Simulation summary

hybrid DFT (HSE06) predicts that Ta4Ru5Zn in P4/mmm (remark: doubtful) has a mean density of states in a window of roughly ±0.2 eV centred on EF of 0.609 states/eV per atom.
optPBE-vdW gives Sn₃Bi₆Sb₂As in C2/m a volume per atom of 32.2 Å³ per atom.
DFT (PBEsol) gives the (10-10) surface of CaCu₂Si in P6₃/mmc (7.0-Å-thick slab) (remark: doubtful) a mean density of states in a window of roughly ±0.2 eV centred on EF of 0.291 states/eV per atom.
hybrid DFT (HSE06) predicts that a neutral silver self-interstitial (Agᵢ) in AgBiOSe in P4/nmm (supercell of 32 atoms) has a calculated largest energy gap near the Fermi level of 1.316 eV and a calculated ε(lowest unoccupied) − ε(highest occupied) of 0.000 eV. When undoped AgBiOSe (P4/nmm) is measured, the band gap is 0.95 eV (powder, diffuse reflectance).
DFT (r2SCAN) gives O substituting for C in Mo2Ga2C in P63/mmc (25% O) (remark: doubtful: the cells may differ in a second way, such as a distortion that only some of them made, so their differences needn't come from the stated change) a mean density of states in a window of roughly ±0.4 eV centred on EF of 0.451 states/eV per atom.
r2SCAN+rVV10 gives a bismuth-for-silicon substitution (Bi(Si)) in HfWSi in Pnma (on 1 of 8 sublattice sites) (remark: doubtful: it includes the strain energy of another functional's geometry) a substitution energy of 3.84 eV.
DFT (r2SCAN) gives a neutral calcium vacancy defect (Vac(Ca)) in potassium calcium chloride in Cmcm (supercell of 30 atoms) a total magnetization of the cell of 2 μ_B.
vdW-DF predicts that the (001) surface of ZrIr₂Si in Cmcm (13.8-Å-thick slab) has a WF of 3.63 eV.
DFT-LDA predicts that the (010) surface of BaIr₂In₅ in Immm (11.8-Å-thick slab) has a calculated Eg of 0.00 eV.
MACE-MPA-0 (machine-learned potential) predicts that AlGa₃Bi₄S₈ in P-1 has a bulk modulus B of 74 GPa.
hybrid DFT (HSE06) gives a calcium-for-rubidium substitution (Ca(Rb)) in Rb₂LiInF₆ in Fm-3m (on 1 of 8 sublattice sites) (remark: doubtful: it includes the strain energy of another functional's geometry) a substitution energy of -0.21 eV.
HSEsol gives the (001) surface of CrPd4 in I4/m (5.8 Å film) (remark: not the ground state) a magnetization M of 0.73 μB per atom.
hybrid DFT (HSE06) gives Y6MnAs2 in P31m a mean density of states in a window of roughly ±0.4 eV centred on EF of 0.381 states/eV per atom, a spin polarization near the Fermi level of -8.31 % and a highest spin moment of any atom of 3.943 μ_B.
PET-OMat-S (machine-learned potential) predicts that the (110) surface of Nb5In in P4/mmm (9.6 Å film) has a γ_surf of 1.81 J/m².
DFT-LDA gives the (100) surface of CsNaPo in P4/nmm (10.7-Å-thick slab) a calculated Eg (direct) of 1.574 eV.
HISS+SOC predicts that the (010) surface of Be₂HgZnSe₄ in Cm (7.7-Å-thick slab) has a calculated Eg of 3.10 eV.